Calculated properties

| crystal | symmetry | system | theory | remark | result | observed |
|---|---|---|---|---|---|---|
| ordered Sc$_{0.75}$Al$_{0.25}$N | Cmmm, orthorhombic | -1.5% biaxial strain in the (001) plane, other dimensions held | M05-2X | - | calculated smallest direct gap 4.057 eV | - |
| BaAu | P63/mmc | - | DFT (PBEsol) | - | density of states within about 0.2 eV of the Fermi level 0.606 states/eV per atom; mean Fermi velocity 4.441 10⁵ m/s; shear modulus (Hill average) 15.78 GPa; Young's modulus (Hill average) 41.79 GPa; elastic constant C11 56.93 GPa; elastic constant C12 30.77 GPa | - |
| BaMoO$_4$ | Cmcm, orthorhombic | - | DFT (PBEsol) | - | lowest optical phonon at the zone centre (negative if imaginary) 23.06 cm⁻¹; mean electronic relative permittivity 3.194; mean lattice thermal conductivity at 300 K 2.457 W/(m K); mean lattice thermal conductivity at 300 K with a single isotope of each element 2.465 W/(m K); long-wavelength refractive index (mean over directions) 1.787 | - |
| MgHf2O5 | Cmcm | - | TM | - | mean electron effective mass 0.48 electron masses | - |
| Ti$_3$Nb$_2$AlRu$_6$ | C2/m, monoclinic | - | BLYP | doubtful: it includes the strain energy of another functional's geometry | energy of mixing from TiNbRu2 and TiAlRu2 in the P4/mmm structure -56.60 meV/atom | - |
| Ti4InAlC2 | P-6m2 | - | OFR2 | - | calculated band gap 0.0 eV | - |
| half-Heusler TiPdGe | - | -0.75% biaxial strain in the (110) plane | DFT (PBEsol) | - | lowest optical phonon at the zone centre (negative if imaginary) 209.1 cm⁻¹ | - |
| hexagonal GaP | - | - | DFT (PBEsol) | - | highest zone-centre vibration of the computed cell 379.5 cm⁻¹ | - |
| NiZnAl | P42/mmc | - | AM05 | - | volume 15 Å³ per atom | - |
| TiPdPtAu | I$\bar{4}$m2, tetragonal | - | r2SCAN meta-GGA | - | density of states within about 0.2 eV of the Fermi level 0.373 states/eV per atom; mean Fermi velocity 4.994 10⁵ m/s; Drude plasma energy (mean over directions) 4.201 eV; Drude plasma energy (in the basal plane) 3.801 eV; Drude plasma energy (along c) 4.905 eV; resistivity times mean free path, ρλ (mean over directions) 15.49 10⁻¹⁶ Ω m² | - |
| Ta$_2$C | P$\bar{3}$1m, trigonal | - | HSE12s | - | calculated band gap 0.0 eV | Ta2C (hexagonal): band gap = 0 eV (metallic, no gap) |
| Tl$_3$VO$_4$ | Imm2, orthorhombic | -0.75% uniaxial strain along [100] | DFT (PBEsol) | - | energy relative to the unstrained cell 0.169 meV/atom; uniaxial stress, positive in tension -0.400 GPa | - |
| Cs$_2$TaOBr$_3$Cl$_2$ | Fmm2, orthorhombic | - | r2SCAN meta-GGA | - | formation energy -2.0 eV per atom | - |
| ZrZn$_7$ | Fm$\bar{3}$m, cubic | - | DFT (PBEsol) | - | Poisson's ratio (Hill average) 0.381 | - |
| CsRb$_3$Au$_2$HCl | Pm, monoclinic | - | HISS | - | calculated band gap 3.1 eV | - |
| cubic Ba2IrZnO6 | #225 | +1% equibiaxial strain in (001) | DFT-LDA | not the ground state | net magnetic moment 0.2 μB per atom | - |
| AgGa$_2$Ge$_5$ | Fmmm, orthorhombic | - | DFT (PBEsol) | - | formation energy 0.2 eV per atom | - |
| MgZn$_5$S$_4$Se$_2$ | P3m1, trigonal | - | MACE-MPA-0 (machine-learned potential) | - | lowest optical phonon at the zone centre (negative if imaginary) 35.57 cm⁻¹ | - |
| ordered Mg$_{0.5}$Zn$_{0.5}$O | P$\bar{4}$m2, tetragonal | -4.5% biaxial strain in the (001) plane, other dimensions held | MS2 | - | energy relative to the unstrained cell 48.70 meV/atom; mean in-plane stress, positive in tension -15.45 GPa | - |
| Ca2CdCuGa6 | C222 | - | DFT-LDA | - | density of states within about 0.4 eV of the Fermi level 0.293 states/eV per atom | - |
| ordered Cd$_{0.2}$Hg$_{0.8}$S | I$\bar{4}$, tetragonal | - | r2SCAN meta-GGA | - | density 6.892 g/cm³; mean distance to the nearest neighbour 2.555 Å; lattice constant a 9.356 Å; lattice constant c 5.918 Å; mean distance from the S site to its 4 nearest neighbours 2.562 Å | - |
| Ti$_3$Ir$_2$AgGaAl$_2$ | Amm2, orthorhombic | - | SevenNet-l3i5 (machine-learned potential) | - | bulk modulus 128 GPa | - |
| Rb$_2$InGaS$_4$ | P2/m, monoclinic | - | optPBE-vdW | - | lowest optical phonon at the zone centre (negative if imaginary) 50.65 cm⁻¹ | - |
| Ti2Te | P63/mmc | - | HISS+SOC | - | calculated band gap 0.0 eV | - |
| Ca3N2 | P-3m1 | - | PET-MAD-S 1.6 (machine-learned potential) | - | volume 17 Å³ per atom | - |
| VPt | P21/m | on the lattice of VNi | r2SCAN meta-GGA | - | density of states within about 0.2 eV of the Fermi level 0.753 states/eV per atom; mean Fermi velocity 4.043 10⁵ m/s | - |
| rock-salt BaO | - | - | r2SCAN meta-GGA | doubtful: two programs disagree under PBEsol; without LO-TO splitting | highest zone-center phonon frequency 105 cm⁻¹ | highest zone-centre phonon = 146 cm⁻¹ (infrared TO mode) |
| MgCd$_4$S$_2$Se$_3$ | R3m, rhombohedral | - | DSH+SOC | - | calculated smallest direct gap 2.179 eV | - |
| YInH$_6$ | R$\bar{3}$m, rhombohedral | - | GAM | - | density of states within about 0.2 eV of the Fermi level 0.100 states/eV per atom | - |
| Hf$_4$CoPd | P4/mmm, tetragonal | - | r2SCAN meta-GGA | without LO-TO splitting | highest zone-center phonon frequency 180 cm⁻¹ | - |
| CdZn$_5$Te$_6$ | Pmm2, orthorhombic | - | PET-OMAD-S (machine-learned potential) | - | volume 29 Å³ per atom | - |
| YAlF$_6$ | Fm$\bar{3}$m, cubic | - | PET-MAD-S 1.6+D3(BJ) (machine-learned potential) | - | formation energy -4.1 eV per atom | - |